DFT results

PBE0 gives KAsF6 (Fm-3m) a volume of 21.4 Å³/atom. Experiment gives KAsF6 (R-3) a volume of 14.17 Å³/atom (291 K, diffraction). r2SCAN+rVV10 predicts that CsTcCl6 (R-3) has a volume of 26.6 Å³/atom. DFT-PBE gives Li2SiF6 (P21212) a volume of 10.3 Å³/atom. DFT-r2SCAN predicts that NiTiS3 (R-3) has a volume of 16.8 Å³/atom.